Computed values

At the PBE level, tetragonal MgSb2O6 [P42/mnm, tetragonal] (+1.5% biaxial strain parallel to (001)) (remark: without LO-TO splitting) shows a top optical phonon of 721 cm⁻¹.
At the PBEsol level, cubic CSiO4 [F-43m, cubic] (remark: without LO-TO splitting) shows a top optical phonon of 1305 cm⁻¹.
According to PBE, cubic TaAlBa2O6 [Fm-3m, cubic] (remark: without LO-TO splitting) has a top optical phonon of 751 cm⁻¹.
According to PBEsol, trigonal ZnCdSSe [P3m1, trigonal] (lattice fixed to that of HgZnSSe) (remark: without LO-TO splitting) has a top optical phonon of 313 cm⁻¹.
According to PET-OMat-S (machine-learned potential), orthorhombic Ga3InN2As2 [Amm2, orthorhombic] (remark: without LO-TO splitting) has a top optical phonon of 458 cm⁻¹.
According to GFN1-xTB (tight binding), Ga4As3P [P-43m] (on the lattice of In4As3P) (remark: without LO-TO splitting) has a top optical phonon of 219 cm⁻¹.
At the PET-OMAD-S (machine-learned potential) level, rhombohedral Hg2SeTe [R3m, rhombohedral] (remark: without LO-TO splitting) shows a top optical phonon of 159 cm⁻¹.
At the PBE level, orthorhombic Mg2HgCdSe4 [Pmm2, orthorhombic] ([010]–[100] shear strain: +3%) (remark: without LO-TO splitting) shows a top optical phonon of 269 cm⁻¹.
At the SevenNet-l3i5 (machine-learned potential) level, PbGe7 [Pmm2] (remark: without LO-TO splitting) shows a top optical phonon of 226 cm⁻¹.
According to Vashishta (force field), 2H-SiC [P63mc, hexagonal] (+0.75% biaxial strain parallel to (0001)) (remark: without LO-TO splitting) has a top optical phonon of 1001 cm⁻¹. In experiments on unstrained SiC (3-layer polytype, F-43m), the highest zone-centre phonon is 795 cm⁻¹ (Raman).
According to PBE, hexagonal MoWN2 [P63/mmc, hexagonal] (-0.75% biaxial strain parallel to (0001)) (remark: without LO-TO splitting) has a top optical phonon of 558 cm⁻¹.
At the LDA level, tetragonal SnPbSr2O6 [I4/m, tetragonal] (remark: without LO-TO splitting) shows a top optical phonon of 699 cm⁻¹.
At the r2SCAN level, hexagonal Ge3Si [P63mc, hexagonal] ([0001]–[1-100] shear strain: +4.5%) (remark: without LO-TO splitting) shows a top optical phonon of 406 cm⁻¹.
According to LDA, orthorhombic HfSiO4 [Cmmm, orthorhombic] (remark: without LO-TO splitting) has a top optical phonon of 871 cm⁻¹. Experimentally, HfSiO4 (I41/amd) has a highest zone-centre phonon of 1018 cm⁻¹ (Raman spectroscopy).
According to SevenNet-l3i5+D3(BJ) (machine-learned potential), half-Heusler ScPdSb [F-43m] (remark: without LO-TO splitting) has a top optical phonon of 220 cm⁻¹.
According to PBEsol, cubic PtCo [Pm-3m, cubic] (remark: without LO-TO splitting) has a top optical phonon of 208 cm⁻¹.